Calculated properties

With HSE, we obtain for WGe2 (I4/mmm) (remark: without LO-TO splitting) a maximum zone-center phonon frequency (no LO-TO splitting) of 283 cm-1. Calculations on seifertite (O2Si) (Pbcn) with r²SCAN (remark: without LO-TO splitting) yield a maximum zone-center phonon frequency (no LO-TO splitting) of 933 cm-1. Experimentally, O2Si (rutile (stishovite), P42/mnm) has a highest zone-centre phonon of 967 cm⁻¹ (Raman scattering). With GGA-PBEsol, we obtain for ordered Sc0.25In0.25Al0.5N (R-3m) (at 7.5 GPa) (remark: without LO-TO splitting) a maximum zone-center phonon frequency (no LO-TO splitting) of 745 cm-1. With PET-OMat-S (machine-learned potential), we obtain for ordered Ba0.5Sr0.5ZnSn (P-3m1) (remark: without LO-TO splitting) a maximum zone-center phonon frequency (no LO-TO splitting) of 169 cm-1. Calculations on Cu6InRh3Sn2 (C2/m) (+1.5% shear strain between [010] and [100]) with PET-OMat-S (machine-learned potential) (remark: without LO-TO splitting) yield a maximum zone-center phonon frequency (no LO-TO splitting) of 231 cm-1. With LDA, we obtain for I3Li2Tl (P-4m2) (remark: without LO-TO splitting) a maximum zone-center phonon frequency (no LO-TO splitting) of 390 cm-1. Calculations on LiHSe (Ama2) with PET-OMAD-S (machine-learned potential) (remark: doubtful: it relaxed to a cell whose proportions differ from the given one's by over 8%; without LO-TO splitting) yield a maximum zone-center phonon frequency (no LO-TO splitting) of 2224 cm-1. Calculations on Au2NiZn3 (P4/mmm) with GGA-PBEsol (remark: without LO-TO splitting) yield a maximum zone-center phonon frequency (no LO-TO splitting) of 217 cm-1.